DFT results

We ran PBE on pyrite-type platinum dibismuthide [Pa-3] and found that its atomic volume is 27.0 Å3/atom. In experiments on it, the volume is 25.08 Å³/atom (diffraction).

When L21 LaAg2In (-1.5% biaxial strain in the (110) plane) is calculated with r²SCAN, the atomic volume is 23.0 Å3/atom. Experiment gives unstrained LaAg2In (Fm-3m) a volume of 22.90 Å³/atom (diffraction).

When Ag2VO3F [C2/c] is calculated with PBE+U, the atomic volume is 15.6 Å3/atom. In experiments on Ag2VO3F (P21/c), the volume is 13.13 Å³/atom (153 K, diffraction).

We ran PET-OMat-S (machine-learned potential) on Fe3Co3PtNi5 [Pm] (-1.2% uniaxial strain along [001]) and found that its atomic volume is 11.4 Å3/atom.